Simulation summary

Calculations on In₃Al₃Sb₂As₄ (P3m1) with r2SCAN+D4 yield an average volume per atom of 28 Å^3/atom.

With DFT (PBEsol), we obtain for ZrNbV₄ (F-43m) (in the unit cell of TaNbV₄) (remark: doubtful) an intrinsic resistivity at 300 K of 74 uOhm cm.

With r2SCAN meta-GGA, we obtain for BaBTe₃ (P1) an enthalpy of formation of -0.7 eV per atom.

Calculations on ScInAlN₃ (P3m1) (uniaxially strained by -2.25% along [1-100], zero transverse strain) with HSE12 yield a computed direct gap Eg,dir of 3.777 eV.

Calculations on HfNi6Ga (P4/mmm) with r2SCAN+SOC yield an average volume per atom of 12 Å^3/atom.

Calculations on Ta₂BeNb₃ (R-3m) with MACE-MPA-0 (machine-learned potential) yield an average volume per atom of 17 Å^3/atom.

With r2SCAN+rVV10, we obtain for Sc₂TaTi₃Fe₆ (I4mm) an enthalpy of formation of -0.1 eV per atom.

Calculations on H4SnP2F2 (C2/m) with PET-OMAD-S+D3(BJ) (machine-learned potential) (remark: without LO-TO splitting) yield a highest phonon wavenumber at q = 0 (without LO–TO splitting) of 2402 cm-1.

With r2SCAN meta-GGA, we obtain for CaRhP (I4₁md) an enthalpy of formation of -1.1 eV per atom.

Calculations on Zr₂Fe₂Al (Immm) (+3% strain applied along the [100] axis) with revTPSS yield a density of states within about 0.2 eV of the Fermi energy of 0.722 states/eV per atom.

Calculations on wurtzite ZnTe (P63mc) with DFT (PBEsol) yield an average volume per atom of 28 Å^3/atom. Measurements on it find a volume of 27.59 Å³/atom (diffraction).

Calculations on B-type Sc2O3 (C2/m) with HSE06 hybrid DFT yield a computed band-gap energy of 5.2 eV. In experiments on Sc2O3 (Ia-3), the optical gap is 5.65 eV (polycrystal, Tauc analysis of the UV absorption edge).

Calculations on Na₂AgCl₃ (Immm) (-1% biaxial strain parallel to (001)) with r2SCAN meta-GGA yield an average volume per atom of 22 Å^3/atom.

Calculations on HgCd₂SSe₂ (P3m1) with PBEsol+D3 yield an enthalpy of formation of -0.5 eV per atom.

Calculations on Ta₂NbAu₆ (R-3m) with LAK (remark: doubtful: it includes the strain energy of another functional's geometry) yield a ΔE_mix vs. P6/mmm NbAu₂ and P6/mmm TaAu₂ of -0.624 meV/atom.

Calculations on BaMnGa₂Ge (P4/mmm) with N12 yield an enthalpy of formation of -0.4 eV per atom.

With DFT (PBEsol), we obtain for ScHf₅ (P-62m) an average volume per atom of 22 Å^3/atom.

With HSE06 hybrid DFT, we obtain for La₃GaO (Pm-3m) (remark: doubtful: it includes the strain energy of another functional's geometry) an enthalpy of formation of -1.5 eV per atom.

Calculations on Ba2SrPbPt2O6 (Cm) (+0.8% biaxial strain in the (010) plane) with r2SCAN meta-GGA yield a lowest Γ-point phonon frequency excluding acoustic modes (imaginary reported as negative) of 29.31 cm-1.

Calculations on PbF₂ (P4₂/mnm) with DFT-LDA (remark: doubtful: it includes the strain energy of another functional's geometry) yield an energy relative to the fluorite phase of 143.8 meV/atom.

Calculations on CdZn2S3 (P3m1) (+1.6% biaxial strain in the (11-20) plane) with GLLB-SC yield a hole conductivity effective mass (directional harmonic mean) of 0.512 m_0.

With r2SCAN meta-GGA, we obtain for PtGe (R-3m) an enthalpy of formation of -0.4 eV per atom. When PtGe (Pnma) is measured, the formation enthalpy is -0.47 eV per atom (by direct synthesis calorimetry).

Calculations on Hf₂ZrTi₃Nb₃Ga₃ (Cmm2) with rVV10 yield a density of states within about 0.4 eV of the Fermi energy of 1.072 states/eV per atom.

Calculations on Ti₆TaSiC₄ (P-6m2) with vdW-DF2 yield an average volume per atom of 13 Å^3/atom.